Crystal; Space group; Case; Method; Remark; Result; measured
PuF₃; P6₃/mmc; -; r2SCAN meta-GGA; -; enthalpy of formation -4.21 eV/atom; PuF3 (P-3c1): formation enthalpy = -371 kcal/mol, or -4.022 eV/atom (298 K)
CaNiO₂; P4/mmm; -; TPSS; -; "DOS within ~0.2 eV of E_F 0.528 states/eV per atom; mean magnitude of the group velocity on the Fermi surface 2.543 10⁵ m/s; spin polarisation in the vicinity of the Fermi level -56.11 %; maximum local spin moment 0.437 μ_B"; -
La2FeCdO6; R-3; -; HSE06 hybrid DFT; doubtful: it includes the strain energy of another functional's geometry; enthalpy of formation -2.37 eV/atom; -
B19 MoRh; -; ε_biax = -1% in the (100) plane; vdW-DF3-opt2; -; "DOS within ~0.2 eV of E_F 0.775 states/eV per atom; mean magnitude of the group velocity on the Fermi surface 5.244 10⁵ m/s"; -
YCu₂BiO₂Se₂; Cm; -; PBEsol+U; doubtful: it includes the strain energy of another functional's geometry; relative energy E_rel (reference: P4mm ordering) 5.378 meV/atom; -
SnMoSe4; Cm; at 4 GPa; r2SCAN+rVV10; -; volume per atom 21.6 Å^3/atom; -
ZnS; P3m1; -; DFT (PBEsol); -; volume per atom 19.2 Å^3/atom; ZnS (P63mc): volume = 19.81 Å³/atom (diffraction)
orthoenstatite-type MgGeO₃; -; ε_biax = -0.75% in the (001) plane; rigid-ion Morse (force field); -; volume per atom 11.9 Å^3/atom; unstrained MgGeO3 (C2/c): volume = 10.88 Å³/atom (293 K, diffraction)
CaGe₂S₃; P-3m1; -; SevenNet-0 (machine-learned potential); without LO-TO splitting; highest Γ-point phonon frequency 255 cm^-1; -
MgSn2O3; C2/m; -1% biaxial strain in the (001) plane; r2SCAN+D3(BJ); -; volume per atom 16.3 Å^3/atom; -
POF; P2₁; -; r2SCAN+D3(BJ); doubtful; harmonic mean of the directional hole effective masses 1.055 m₀; -
Ni3In2Se2; R-3m; +1% uniaxial strain along [1-100]; DFT (PBEsol); -; volume per atom 16.7 Å^3/atom; -
In₃GaAl₂Sb₆; Cm; Cm site ordering, fraction of unlike pairs = 67%; DFT (PBEsol); -; calculated energy gap 0.17 eV; -
TiFeO₃; Pm-3m; -; r2SCAN meta-GGA; -; net spin moment 1.03 Bohr magnetons per atom; -
ZrPd₅Ag₂; I4/mmm; -; DFT (PBEsol); -; enthalpy of formation -0.46 eV/atom; -
V2Pt3; Immm; -; PBEsol+DMFT; -; "largest local d moment surviving at long times in the paramagnet 0.379 μ_B; highest instantaneous on-site magnetic moment of the d electrons 1.948 μ_B; effective mass enhancement 1.347"; -
HgF; I4/mmm; at 1 GPa; evGW0@PBEsol; -; calculated direct band gap 4.099 eV; -
rocksaline MgMoN₂; -; under uniaxial strain of -0.5% in the [11-20] direction; HSE06 hybrid DFT; -; calculated energy gap 1.27 eV; -
Cd₃MnS₃Se; Amm2; ε_biax = -1% in the (001) plane; TASK; -; net spin moment 0.62 Bohr magnetons per atom; -
MgTi₄Ag₂Zn; R-3m; -; PBEsol+SOC; -; "DOS within ~0.2 eV of E_F 0.963 states/eV per atom; maximum local spin moment 0.822 μ_B; largest magnitude of the atomic orbital moment μ_L 0.014 μ_B"; -
Hf₃Co₄Ge₄; Immm; -; r2SCAN meta-GGA; -; DOS within ~0.4 eV of E_F 0.619 states/eV per atom; -
B₇Bi₃As₂Sb₂; R3m; -; PET-MAD-S 1.6 (machine-learned potential); -; enthalpy of formation 0.46 eV/atom; -
C₄Cl₃CoO₄Si; R3; -; rVV10; -; "Hill-averaged shear modulus G_H 3.88 GPa; E_VRH 10.38 GPa; C11 17.26 GPa; C12 10.70 GPa; C13 2.76 GPa"; -
YNiSb; F-43m; -; DFT-LDA; -; harmonic mean of the directional hole effective masses 0.266 m₀; -